orthorhombic Ta4WMoAg2 (Amm2, no. 38) | PBEsol (remark: without LO-TO splitting) | highest optical phonon frequency at Γ 218 cm^-1
trigonal Cu2Al3 (P-3m1, no. 164) | PET-OMAD-S (machine-learned potential) (remark: without LO-TO splitting) | highest optical phonon frequency at Γ 343 cm^-1
orthorhombic Rh2CuIn3 (Cmmm, no. 65) | HISS (remark: without LO-TO splitting) | highest optical phonon frequency at Γ 198 cm^-1
Zr2SnPtSe8 (P3m1), +3% biaxial strain in the (0001) plane, other dimensions held | r²SCAN+D3(BJ) (remark: without LO-TO splitting) | highest optical phonon frequency at Γ 249 cm^-1
trigonal LaHfBiO6 (P312, no. 149) | SevenNet-l3i5 (machine-learned potential) (remark: without LO-TO splitting) | highest optical phonon frequency at Γ 616 cm^-1
Li2MgHgN2 (R3m) | PBEsol (remark: without LO-TO splitting) | highest optical phonon frequency at Γ 519 cm^-1
hexagonal SrPt2Al9 (P6/mmm, no. 191) | PBEsol (remark: without LO-TO splitting) | highest optical phonon frequency at Γ 506 cm^-1
hexagonal CsY2TlTe4 (P-6m2, no. 187) | PBEsol (remark: without LO-TO splitting) | highest optical phonon frequency at Γ 189 cm^-1
rhombohedral Pb2IrBiO6 (R-3, no. 148) | r2SCAN (remark: without LO-TO splitting) | highest optical phonon frequency at Γ 633 cm^-1
rhombohedral Na2Li2BaP2 (R-3m, no. 166) | PET-OMAD-S (machine-learned potential) (remark: without LO-TO splitting) | highest optical phonon frequency at Γ 347 cm^-1
tetragonal MgGa2SiN4 (I-42m, no. 121), +1.5% biaxial strain in the (001) plane | r2SCAN (remark: without LO-TO splitting) | highest optical phonon frequency at Γ 800 cm^-1
Pb2Hg4Se3S3 (P1) | r2SCAN (remark: without LO-TO splitting) | highest optical phonon frequency at Γ 266 cm^-1
tetragonal FeCo2AlC (P4/mmm, no. 123), +2% biaxial strain in the (100) plane | HSE06 (remark: doubtful: the reference from which the result counts may be unsound; without LO-TO splitting) | highest optical phonon frequency at Γ 723 cm^-1
MgHg3SeTe2S (Pm) | PET-OMat-S (machine-learned potential) (remark: without LO-TO splitting) | highest optical phonon frequency at Γ 324 cm^-1
tetragonal RhPdAs (P4/nmm, no. 129) | HSE06 (remark: without LO-TO splitting) | highest optical phonon frequency at Γ 295 cm^-1
triclinic AlIn3N2PAs (P1, no. 1), -2% uniaxial strain along [001] | PET-MAD-S 1.6 (machine-learned potential) (remark: without LO-TO splitting) | highest optical phonon frequency at Γ 649 cm^-1
monoclinic MgV2O6 (C2/m, no. 12), -0.8% biaxial strain in the (010) plane | HSE06 (remark: without LO-TO splitting) | highest optical phonon frequency at Γ 1061 cm^-1 [observed: unstrained MgV2O6 (C2/m): highest zone-centre phonon = 925 cm⁻¹ (powder, Raman)]
tetragonal BaCa2La (P4/mmm, no. 123) | BLYP (remark: doubtful: it relaxed to a cell whose proportions differ from the given one's by over 8%; without LO-TO splitting) | highest optical phonon frequency at Γ 138 cm^-1
tetragonal YTi2N3 (I4/mmm, no. 139) | PBEsol (remark: without LO-TO splitting) | highest optical phonon frequency at Γ 606 cm^-1
Ti6PdSn (Pm-3) | PBEsol (remark: without LO-TO splitting) | highest optical phonon frequency at Γ 316 cm^-1
orthorhombic HfTaNbC2 (Imm2, no. 44) | HSE06 (remark: without LO-TO splitting) | highest optical phonon frequency at Γ 660 cm^-1
cubic VWTaRu (F-43m, no. 216) | PBEsol (remark: without LO-TO splitting) | highest optical phonon frequency at Γ 225 cm^-1
In4Ga3P3As4 (R3m), +1.5% uniaxial strain along [0001] | r2SCAN (remark: without LO-TO splitting) | highest optical phonon frequency at Γ 354 cm^-1
hexagonal Ti6InSi (P-6m2, no. 187) | HSE06 (remark: without LO-TO splitting) | highest optical phonon frequency at Γ 299 cm^-1
monoclinic CsNaZnS2 (C2/c, no. 15) | r2SCAN (remark: without LO-TO splitting) | highest optical phonon frequency at Γ 319 cm^-1
tetragonal CaZnO2 (I4_1/amd, no. 141) | rigid-ion Morse (force field) (remark: without LO-TO splitting) | highest optical phonon frequency at Γ 609 cm^-1
In4Ga3Sb3As4 (R3m) | PET-OMat-S (machine-learned potential) (remark: without LO-TO splitting) | highest optical phonon frequency at Γ 234 cm^-1
trigonal Hf4TiS6Se4 (P3m1, no. 156), -0.5% uniaxial strain along [1-100] | r²SCAN+D3(BJ) (remark: without LO-TO splitting) | highest optical phonon frequency at Γ 333 cm^-1
tetragonal WCu2Ni (P4/mmm, no. 123) | PBEsol (remark: without LO-TO splitting) | highest optical phonon frequency at Γ 225 cm^-1
tetragonal ordered Mg0.5Hg0.5Se (I-42d, no. 122), -1% uniaxial strain along [001] | PET-OMat-S (machine-learned potential) (remark: without LO-TO splitting) | highest optical phonon frequency at Γ 271 cm^-1
monoclinic Zn5Ge (C2/m, no. 12), on the lattice of Pd5Ge | HSE06 (remark: without LO-TO splitting) | highest optical phonon frequency at Γ 204 cm^-1
rhombohedral KBe2BO3F2 (R32, no. 155) | r²SCAN+D3(BJ) (remark: without LO-TO splitting) | highest optical phonon frequency at Γ 1316 cm^-1